First-principles data

| formula | symmetry | case | method | remark | result | experiment |
|---|---|---|---|---|---|---|
| Y4Al2O9(011) | P21/c, no. 14 | - | DFT (r2SCAN) | - | surface energy 1.42 J/m² | - |
| KGaS2 | I-42d, no. 122 | - | DFT (r2SCAN) | - | shear modulus 14 GPa; Young's modulus 36 GPa | - |
| Ru3Al2Te | P4/nmm, no. 129 | - | DFT (r2SCAN) | the magnetic order is undecided | largest atomic moment 0.34 μB; magnetisation 0.10 T; size of the spin polarisation at Fermi level 22 %; lead of parallel spins over the best other order 0.0 meV per magnetic atom | - |
| Ti4Hg2SiC2 | P63/mmc | (0001) surface | DFT (r2SCAN) | - | work function 4.50 eV | - |
| Ca2HfGeO6 | P21/c, no. 14 | Mn(Ge) | the study of a defect (r2SCAN, against HSE06's band edges) | - | defect's formation energy in mid-gap, under the growth that favours it -0.19 eV | - |
| double perovskite Sr2CaWO6(10-1) | P21/c, no. 14 | - | DFT (r2SCAN) | - | surface energy 1.20 J/m² | - |
| YTaO4(310) | I41/amd, no. 141 | - | DFT (r2SCAN) | - | surface energy 0.85 J/m² | - |
| cubic Laves phase ThMg2 | - | - | DFT (r2SCAN) | - | formation energy 0.00 eV per atom | ThMg2 (phase not stated): formation enthalpy = -7.5 kcal/mol (298 K) |
| Mn2Pd5In | Pbam, no. 55 | - | DFT (r2SCAN) | - | volume 15.5 Å³ per atom | - |
| HfTa2Ga4(112) | I4/mmm, no. 139 | - | DFT (r2SCAN) | - | surface energy 1.91 J/m² | - |
| Ba4Hf2Nb4O13 | I4/mmm, no. 139 | - | DFT (r2SCAN) | - | density 7.37 g/cm³; energy above competing phases 34 meV/atom; cohesive energy 6.74 eV/atom; states at Fermi level 0.11 per eV per atom | - |
| CaZr4Al2C3 | P-3m1, no. 164 | - | DFT (r2SCAN) | - | shear modulus 79 GPa; Young's modulus 194 GPa | - |
| BiO(NO3) | P21/c, no. 14 | - | hybrid DFT (HSE06) | - | theoretical least direct gap 4.30 eV; theoretical band gap with spin-orbit coupling 3.84 eV | - |
| CaPbS2 | R-3m | - | G0W0 with spin-orbit coupling | - | theoretical band gap 2.30 eV | - |
| CsScTe4 | C2/m, no. 12 | - | r2SCAN+rVV10 | - | magnetic moment 0.00 μB per atom | - |
| Li2GeO3 | C2/m, no. 12 | V(O)⁰, oxygen chemical potential at its upper limit | r2SCANh | - | formation energy 5.41 eV | - |
| rhombohedral CdTiO3 | - | - | DFT (PBEsol) | - | bulk modulus 167 GPa | CdTiO3 (phase not stated): bulk modulus = 214 GPa |
| BiTa6O10(AsO4)5 | P2 | - | hybrid DFT (HSE06) | - | theoretical band gap 3.52 eV | - |
| NaTaO3 | R-3c, no. 167 | - | r2SCAN+U | - | volume 11.8 Å³ per atom | NaTaO3 (Pnma): volume = 11.74 Å³/atom (diffraction) |
| BaCuGe(201) | P213, no. 198 | - | r2SCAN+rVV10 | - | surface energy 0.82 J/m² | - |
| BiAl2Te4 | P4/nnc | - | r2SCAN+rVV10 | - | magnetic moment 0.00 μB per atom | - |
| Ce2Ta2C3 | C2/m, no. 12 | - | DFT (r2SCAN) | - | energy above competing phases -33 meV/atom; states at Fermi level 0.69 per eV per atom | - |
| HfMoC2 | R-3m | - | DFT (r2SCAN) | - | mean surface energy of the equilibrium shape 1.47 J/m²; share of the equilibrium shape on its main form of face 100 %; flatness of the equilibrium shape 1; elongation of the equilibrium shape 1.01; sphericity of the equilibrium shape 0.81; formation energy of a 5 nm particle -0.376 eV per atom | - |
| Eu4MgC3P2 | C2 | - | DFT (r2SCAN) | - | bulk modulus 62 GPa | - |
| La3SnN | Pm-3m | - | r2SCAN+rVV10 | - | formation energy -1.19 eV per atom | - |
| Mn3In2Cl8 | C2/m, no. 12 | - | hybrid DFT (HSE06) | - | theoretical band gap 4.11 eV | - |
| Cu6Al19Se32 | Cm | - | DFT (r2SCAN) | the magnetic order is undecided | largest atomic moment 0.07 μB; magnetisation 0.00 T; size of the spin polarisation at Fermi level 41 %; lead of parallel spins over the best other order 1 meV per magnetic atom | - |
| Cu2Co2Te5Se(010) | Pmmn, no. 59 | - | DFT (r2SCAN) | - | surface energy 0.33 J/m² | - |
| Sc4Zr2Ti3Al19(100) | P4/mmm, no. 123 | - | r2SCAN+rVV10 | - | surface energy 1.77 J/m² | - |
| TlInS2 | R-3m, no. 166 | - | hybrid DFT (HSE06) | - | theoretical least direct gap 1.87 eV; theoretical band gap with spin-orbit coupling 1.21 eV | TlInS2 (monoclinic layered, C2/c): smallest direct gap = 2.28 eV (300 K, optical measurements), band gap = 2.23 eV (300 K, optical measurements) |
| ZnIn2Te4(103) | I-4, no. 82 | - | DFT (r2SCAN) | - | surface energy 0.40 J/m² | - |
| YAl(BO3)2 | R-3, no. 148 | - | an estimate of Ce³⁺'s light (r2SCAN+U ΔSCF and a learned potential's force constants) | - | estimated Stokes shift of Ce³⁺ 0.22 eV; estimated width of each of Ce³⁺'s two emission bands at 300 K 203 meV | - |